Computed values

When CoCl2 (R-3m) is measured, the optical gap is 3.35 eV (single crystal, charge-transfer absorption edge). Within HSE, CdCl2-type CoCl2 [R-3m] is found to have a computed smallest direct gap of 4.31 eV.

Experimentally, CsGdHgSe3 (Cmcm) has a band gap of 2.54 eV (orthorhombic, single crystal, (010) face). orthorhombic CsGdHgSe<sub>3</sub> [Cmcm, orthorhombic] was studied in r²SCANh, where its computed band gap equals 2.43 eV.

CaSnSiO5 [C2/c] was studied in BEEF-vdW, where its formation enthalpy equals -2.52 eV/atom.

Within r²SCANh, tetragonal BiOCl [P4/nmm] (remark: the highest polar mode's) is found to have a zone-center transverse-optic mode frequency ω<sub>TO</sub> of 498 cm-1.